First-principles data

TiTaMoCo9 (space group P4mm)
functional: MACE-MPA-0 (machine-learned potential)
elastic constant C44: 144.2 GPa

Fe (space group Fm-3m)
functional: PBE
remark: doubtful
elastic constant C44: 245.9 GPa
Poisson's ratio (Hill average): 0.244
longitudinal speed of sound in a polycrystal: 7.591 km/s
transverse speed of sound in a polycrystal: 4.415 km/s
elastic Debye temperature: 670.0 K
expt.: Fe (Im-3m): longitudinal speed of sound 5957 m/s (293 K, soft iron), transverse speed of sound 3.25 km/s; Fe (cubic): Debye temperature 472.44 K (0 K, from elastic constants); Fe (α, bcc, Im-3m): Poisson's ratio 0.28

rhombohedral Na₂Ba₆TaBiO₁₂ (space group R3̄, #148)
functional: MACE-MPA-0+D3(BJ) (machine-learned potential)
elastic constant C44: 39.13 GPa

rhombohedral Zn₂HfSnO₆ (space group R3, #146)
functional: MACE-MPA-0 (machine-learned potential)
elastic constant C44: 78.18 GPa
Poisson's ratio (Hill average): 0.250
longitudinal speed of sound in a polycrystal: 5.689 km/s
transverse speed of sound in a polycrystal: 3.286 km/s
elastic Debye temperature: 475.6 K

tetragonal NaLaW₂Se₈ (space group I4̄, #82)
functional: PET-OMat-S (machine-learned potential)
elastic constant C44: 8.26 GPa
Poisson's ratio (Hill average): 0.364
longitudinal speed of sound in a polycrystal: 2.741 km/s
transverse speed of sound in a polycrystal: 1.266 km/s
elastic Debye temperature: 138.5 K

face-centered cubic metallic silver
functional: rVV10
elastic constant C44: 40.62 GPa
Poisson's ratio (Hill average): 0.370
longitudinal speed of sound in a polycrystal: 3.606 km/s
transverse speed of sound in a polycrystal: 1.639 km/s
elastic Debye temperature: 209.3 K
expt.: C44 46.1 GPa, Poisson's ratio 0.37 (fcc, 298 K), longitudinal speed of sound 3.65 km/s (isotropic), transverse speed of sound 1.61 km/s (isotropic), Debye temperature 212 K (from elastic constants)

Co2Al (space group P-3m1)
functional: SevenNet-l3i5 (machine-learned potential)
elastic constant C44: 62.18 GPa
Poisson's ratio (Hill average): 0.363
longitudinal speed of sound in a polycrystal: 6.707 km/s
transverse speed of sound in a polycrystal: 3.106 km/s
elastic Debye temperature: 461.4 K

trigonal In₆NP₂As₃ (space group P3m1, #156)
functional: MACE-MPA-0 (machine-learned potential)
elastic constant C44: 21.71 GPa
Poisson's ratio (Hill average): 0.337
Vickers hardness (empirical estimate): 3.396 GPa
longitudinal speed of sound in a polycrystal: 4.183 km/s
transverse speed of sound in a polycrystal: 2.073 km/s
elastic Debye temperature: 233.3 K

tetragonal In₂AlP₃ (space group I4̄m2, #119)
functional: GFN1-xTB (tight binding)
elastic constant C44: 35.60 GPa
Poisson's ratio (Hill average): 0.325
Vickers hardness (empirical estimate): 4.204 GPa
longitudinal speed of sound in a polycrystal: 5.218 km/s
transverse speed of sound in a polycrystal: 2.659 km/s
elastic Debye temperature: 305.1 K

hexagonal Ga₃V₃As₈ (space group P6̄, #174)
functional: SevenNet-0 (machine-learned potential)
elastic constant C44: 10.79 GPa

trigonal FeCo₈Ni (space group P3m1, #156)
functional: PET-OMat-S (machine-learned potential)
elastic constant C44: 74.24 GPa

hexagonal RbNaBeF₄ (space group P6₃, #173)
functional: SevenNet-0 (machine-learned potential)
elastic constant C44: 12.26 GPa
Poisson's ratio (Hill average): 0.312
longitudinal speed of sound in a polycrystal: 3.696 km/s
transverse speed of sound in a polycrystal: 1.931 km/s
elastic Debye temperature: 249.5 K

tetragonal Ga₂AlP₃ (space group I4̄m2, #119)
functional: GFN1-xTB (tight binding)
elastic constant C44: 49.60 GPa

Mg2GeSiO6 (space group R3)
functional: rigid-ion Morse (force field)
elastic constant C44: 63.82 GPa
Poisson's ratio (Hill average): 0.302
longitudinal speed of sound in a polycrystal: 8.563 km/s
transverse speed of sound in a polycrystal: 4.559 km/s
elastic Debye temperature: 714.0 K

trigonal Ga₃Sc₂InN₆ (space group P3m1, #156)
functional: PET-OMat-S+D3(BJ) (machine-learned potential)
elastic constant C44: 102.9 GPa
Poisson's ratio (Hill average): 0.253
longitudinal speed of sound in a polycrystal: 7.439 km/s
transverse speed of sound in a polycrystal: 4.278 km/s
elastic Debye temperature: 643.0 K

gamma titanium monoaluminide
functional: PET-OMAD-S (machine-learned potential)
elastic constant C44: 109.6 GPa
Poisson's ratio (Hill average): 0.255
longitudinal speed of sound in a polycrystal: 6.952 km/s
transverse speed of sound in a polycrystal: 3.988 km/s
elastic Debye temperature: 525.9 K
expt.: TiAl (γ, P4/mmm): Poisson's ratio 0.238